Benchmark for Ca5Ga2As6 (Pbam)

Density: calculated: r2SCAN+rVV10 4.28 g/cm³; hybrid DFT (HSE06) 4.2 g/cm³; DFT (r2SCAN) 4.22 g/cm³ | lab: 4.11 g/cm³ (orthorhombic, directly measured)
Volume: calculated: DFT (r2SCAN) 23.89 Å³/atom; PET-OMAD-S (machine-learned potential) 23.22 Å³/atom; hybrid DFT (HSE06) 24.03 Å³/atom; DFT-PBEsol 23.41 Å³/atom; MACE-MPA-0 (machine-learned potential) 24.49 Å³/atom; r2SCAN+rVV10 23.57 Å³/atom | lab: 23.90 Å³/atom (diffraction)